Within MACE-MPA-0 (machine-learned potential), NbMnAs2 in P-3m1 ((0001) in-plane biaxial strain of -1%) is found to have a mean atomic volume of 16.8 A^3/atom. Within MACE-MPA-0 (machine-learned potential), CdCa2GeO5 in Pmm2 is found to have a mean atomic volume of 20.5 A^3/atom. SnGeSi2O8 in Cmmm ((001) in-plane biaxial strain of +0.8%) was studied in rigid-ion Morse (force field), where its mean atomic volume equals 9.6 A^3/atom. rock salt thallous iodide was studied in r2SCAN+rVV10, where its mean atomic volume equals 42.3 A^3/atom. Measurements on TlI (Pm-3m) find a volume of 36.99 Å³/atom (diffraction). HfTiN2 in C2/m (+1.5% biaxial strain in the (100) plane) was studied in PBEsol, where its mean atomic volume equals 10.6 A^3/atom. CaLiN in Pnma ((001) in-plane biaxial strain of +2%) was studied in vdW-DF, where its mean atomic volume equals 15.3 A^3/atom. Within PBE, GaB2As3 in Imm2 ((001) in-plane biaxial strain of -0.5%) is found to have a mean atomic volume of 16.6 A^3/atom. Within PET-OMAD-S (machine-learned potential), ordered LaAl1.5In0.5 in Pmm2 ((001) in-plane biaxial strain of +2%) is found to have a mean atomic volume of 24.9 A^3/atom. W3NbS8 in Cm (uniaxial strain ∥ [010]: -2%) was studied in r2SCAN+D3(BJ), where its mean atomic volume equals 17.8 A^3/atom. lead zirconate titanate 50/50 in P4/mmm (initial space group P4/mmm) was studied in PBE, where its mean atomic volume equals 13.6 A^3/atom. Mo5Ag in P2/m (+2% uniaxial strain along [001]) was studied in MACE-MPA-0 (machine-learned potential), where its mean atomic volume equals 16.1 A^3/atom. Mg3PAs in Pmm2 (+1% biaxial strain in the (001) plane) was studied in PBE+D3, where its mean atomic volume equals 23.2 A^3/atom. In4BPAs4 in I4mm was studied in PBE, where its mean atomic volume equals 22.5 A^3/atom. InCuSiO4 in I212121 (pressure: 3 GPa) was studied in r²SCAN, where its mean atomic volume equals 11.5 A^3/atom. Within PBEsol, Os2Hf in P63/mmc is found to have a mean atomic volume of 16.3 A^3/atom. TaFeSrO5 in C2/c was studied in PBE+U, where its mean atomic volume equals 14.4 A^3/atom. Within PET-OMAD-S (machine-learned potential), TiKRbCl6 in F-43m is found to have a mean atomic volume of 26.3 A^3/atom. VBaO2S in Pmm2 (uniaxial strain ∥ [010]: +0.75%) was studied in PBEsol, where its mean atomic volume equals 17.0 A^3/atom. Within PBEsol, TiSnBa2O6 in Amm2 (uniaxial strain ∥ [001]: +1%) is found to have a mean atomic volume of 13.5 A^3/atom. ordered Sn0.25Si0.75 in P3m1 (uniaxial strain ∥ [11-20]: +1.6%) was studied in LDA, where its mean atomic volume equals 23.1 A^3/atom. Within rigid-ion Morse (force field), ordered Zr0.75Ti0.25O2 in P-4m2 (pressure: 7.5 GPa) (remark: doubtful) is found to have a mean atomic volume of 10.5 A^3/atom. MoTaSb2Cl2 in P-6m2 was studied in PBE+D3(BJ), where its mean atomic volume equals 20.7 A^3/atom. ordered Sn0.5Ge0.5Se in R-3m ((11-20) in-plane biaxial strain of +1.5%) was studied in PBE, where its mean atomic volume equals 25.6 A^3/atom. Within SevenNet-l3i5 (machine-learned potential), NiPt2Co2Fe5 in P4/mmm (uniaxial strain ∥ [110]: -1%) (remark: doubtful: it relaxed to a cell whose proportions differ from the given one's by over 8%) is found to have a mean atomic volume of 12.3 A^3/atom.